Computed values

With GGA-PBEsol, we obtain for a slab cut parallel to the (11-20) plane of CoPdNi (roughly 8 angstroms thick) a magnetic moment per atom of 1.0 μ_B/atom. With GGA-PBEsol, we obtain for the (11-20) facet of CoPd (P-6m2, hexagonal) (film 8.0 angstroms in thickness) a magnetic moment per atom of 1.1 μ_B/atom. With r²SCAN, we obtain for CuAl2O4 (Fd-3m) a magnetic moment per atom of 0.1 μ_B/atom. Calculations on the (11-20) facet of silver chromium disulfide (R3m, rhombohedral) (film 6.9 angstroms in thickness) with DFT-LDA yield a magnetic moment per atom of 0.8 μ_B/atom. Calculations on the (0001) facet of hexagonal vanadium disilicide (film 10.6 angstroms in thickness) with GGA-PBEsol yield a magnetic moment per atom of 0.2 μ_B/atom. Calculations on a (11-20) film of TiN (about 7 Å thick) with LDA (VWN) yield a magnetic moment per atom of 0.1 μ_B/atom. Calculations on FeNiHfTiO6 (R3) with GGA-PBE yield a magnetic moment per atom of 0.4 μ_B/atom. With GGA-PBEsol, we obtain for MnSTe (Pca21, orthorhombic) a magnetic moment per atom of 0.4 μ_B/atom. Calculations on FeMoSi2 (P21, monoclinic) with vdW-DF-C09 yield a magnetic moment per atom of 0.1 μ_B/atom. Calculations on D03 trimanganese silicide with GGA-PBE (remark: doubtful) yield a magnetic moment per atom of 0.3 μ_B/atom. Calculations on K2ReI3Cl3 (Fmm2) with HSE yield a magnetic moment per atom of 0.3 μ_B/atom. With WC, we obtain for the (111) facet of Rb2OsBr6 (Fm-3m, cubic) (film 6.0 angstroms in thickness) a magnetic moment per atom of 0.2 μ_B/atom. Calculations on the (11-20) facet of FeTaN2 (P-6m2, hexagonal) (film 7.4 angstroms in thickness) with GGA-PBE yield a magnetic moment per atom of 0.7 μ_B/atom. Calculations on a two-dimensional crystal of iron oxychloride (Pmmn, orthorhombic) (2L) with LDA+U yield a magnetic moment per atom of 1.7 μ_B/atom. With DFT-LDA, we obtain for B2 iron monoaluminide a magnetic moment per atom of 0.3 μ_B/atom. With GGA-PBE, we obtain for the (111) surface of bcc Fe (Im-3m) (10.6 Å film) a magnetic moment per atom of 2.4 μ_B/atom. Calculations on inverse Heusler Mn2RuSi with rev-vdW-DF2 (remark: doubtful) yield a magnetic moment per atom of 0.5 μ_B/atom. Calculations on BaPbV2Se6 (P-6m2) with PW91 yield a magnetic moment per atom of 0.2 μ_B/atom. With r²SCAN, we obtain for cerium hexaboride (Pm-3m, cubic) a magnetic moment per atom of 0.1 μ_B/atom. With GGA-PBEsol, we obtain for cobalt niobate (C2/m, monoclinic) a magnetic moment per atom of 0.3 μ_B/atom. Calculations on the (110) facet of rock-salt europium monoxide (film 8.8 angstroms in thickness) with GGA-PBEsol yield a magnetic moment per atom of 3.5 μ_B/atom. With optB88-vdW, we obtain for Co5Os (R32, rhombohedral) a magnetic moment per atom of 0.7 μ_B/atom. Calculations on the (110) facet of Heusler MnCo2Si (film 3.9 angstroms in thickness) with GGA-PBE yield a magnetic moment per atom of 1.1 μ_B/atom. Calculations on the (110) facet of MgTiCu2 (P4/mmm, tetragonal) (film 6.6 angstroms in thickness) with GGA-PBE (remark: doubtful) yield a magnetic moment per atom of 0.2 μ_B/atom. Calculations on SRO (I4/mcm, tetragonal) with HSE yield a magnetic moment per atom of 0.4 μ_B/atom. Experimentally, SrRuO3 (Pnma) has a net moment of 0.324 μB/atom (roughly, extrapolated to 0 K, by SQUID magnetometry, on a single crystal). With GGA-PBEsol, we obtain for the (111) facet of γ′-trinickel aluminide (film 8.1 angstroms in thickness) a magnetic moment per atom of 0.2 μ_B/atom. Calculations on a two-dimensional crystal of ordered Sn0.5Ge0.5CrTe3 with DFT-LDA yield a magnetic moment per atom of 0.6 μ_B/atom. Calculations on the (001) facet of face-centered cubic cobalt (film 5.3 angstroms in thickness) with GGA-PBE yield a magnetic moment per atom of 1.8 μ_B/atom. With GGA-PBE, we obtain for the (0001) facet of Mn3Sn (P63/mmc, hexagonal) (film 6.5 angstroms in thickness) (remark: doubtful) a magnetic moment per atom of 1.6 μ_B/atom. Calculations on FePt2Ni (Pmm2, orthorhombic) with GGA-PBE yield a magnetic moment per atom of 1.1 μ_B/atom. With AM05, we obtain for L12 NiPt3 a magnetic moment per atom of 0.2 μ_B/atom. Calculations on a slab cut parallel to the (001) plane of Pt2Ni3Cu (thickness ≈ 12 Å, indexed as {101} in the underlying tetragonal cell, Co substituted for the outermost Ni) with DFT-LDA yield a magnetic moment per atom of 0.5 μ_B/atom.